First-principles data

rock-salt ScBi in Fm-3m, No. 225
functional: r2SCAN+rVV10
cell volume per atom: 27.0 Å³ per atom

NaSb in P4/mmm
functional: optB88-vdW
cell volume per atom: 26.6 Å³ per atom
measured: NaSb (P21/c): volume = 29.80 Å³/atom (diffraction)

orthorhombic BaSrTi2O6 (barium strontium titanium oxide) in Amm2, No. 38
functional: PET-OMAD-S+D3(BJ) (machine-learned potential)
cell volume per atom: 11.9 Å³ per atom

cubic MgSn2TeO6 in Fm-3m, No. 225
functional: SevenNet-l3i5 (machine-learned potential)
cell volume per atom: 12.8 Å³ per atom

tetragonal SrAl2ZrO6 (strontium aluminum zirconium oxide) in P4/mmm, No. 123
functional: AM05
cell volume per atom: 10.1 Å³ per atom

cubic ZrO2 in Fm-3m, at 10 GPa
functional: rigid-ion Morse (force field)
cell volume per atom: 10.7 Å³ per atom
measured: ZrO2 (Fm-3m) at ambient pressure: volume = 10.99 Å³/atom (diffraction)

hexagonal KSrCO3F in P-6m2, No. 187
functional: PBEsol
cell volume per atom: 15.8 Å³ per atom
measured: volume = 16.07 Å³/atom (293 K, diffraction)

MgZn4O5 in I-4m2, at 2.5 GPa
functional: PET-OMat-S+D3(BJ) (machine-learned potential)
cell volume per atom: 11.9 Å³ per atom

rhombohedral intermetallic Ag3Cu2CoSn2 in R3m, No. 160
functional: PBEsol
cell volume per atom: 16.0 Å³ per atom

cubic LaSnAlTiO6 in F-43m, No. 216
functional: PBEsol
cell volume per atom: 11.3 Å³ per atom

orthorhombic InGaN2 (indium gallium nitride) in Pmn21, No. 31, ε_biax = -2% in the (001) plane
functional: GFN1-xTB (tight binding)
cell volume per atom: 14.5 Å³ per atom

monoclinic PdPtGeSi in Pm, No. 6, under an applied pressure of 5 GPa
functional: PET-OMAD-S (machine-learned potential)
cell volume per atom: 14.9 Å³ per atom

orthorhombic GeSi7 in Pmm2, No. 25
functional: r²SCAN
cell volume per atom: 20.4 Å³ per atom

monoclinic NbMo3S7Se in Pm, No. 6, ε_biax = +1.5% in the (001) plane
functional: r2SCAN+D3(BJ)
cell volume per atom: 18.9 Å³ per atom

trigonal In3AsSb2 in P3m1, No. 156
functional: PBEsol
cell volume per atom: 32.5 Å³ per atom

rhombohedral Mg2Cd2SeTe3 in R3m, No. 160
functional: PET-MAD-S 1.6 (machine-learned potential)
cell volume per atom: 32.7 Å³ per atom

hexagonal Al4SbPS3 in P-6m2, No. 187
functional: r²SCAN
cell volume per atom: 20.7 Å³ per atom

cubic TiSi2 (titanium silicide) in Fm-3m, No. 225
functional: LDA
cell volume per atom: 16.6 Å³ per atom
measured: TiSi2 (Fddd): volume = 14.14 Å³/atom (diffraction)

LuWAs3 in R-3c, at 8 GPa
functional: PBEsol
cell volume per atom: 19.3 Å³ per atom

tetragonal Cs2CaCl4 (cesium calcium chloride) in I4/mmm, No. 139
functional: LDA
cell volume per atom: 32.4 Å³ per atom

monoclinic PtPd3Ge2Si2 in Pm, No. 6, under an applied pressure of 4 GPa
functional: r²SCAN
cell volume per atom: 15.2 Å³ per atom

trigonal MgCdSTe in P3m1, No. 156, ε_biax = +1% in the (0001) plane
functional: PET-OMAD-S (machine-learned potential)
cell volume per atom: 28.8 Å³ per atom

hexagonal ScAs (scandium arsenide) in P63/mmc, No. 194, initial structure: wurtzite
functional: r²SCAN
cell volume per atom: 25.2 Å³ per atom
measured: ScAs (Fm-3m): volume = 20.39 Å³/atom (diffraction)

ScNbO4 in P-4m2
functional: SevenNet-l3i5 (machine-learned potential)
cell volume per atom: 10.9 Å³ per atom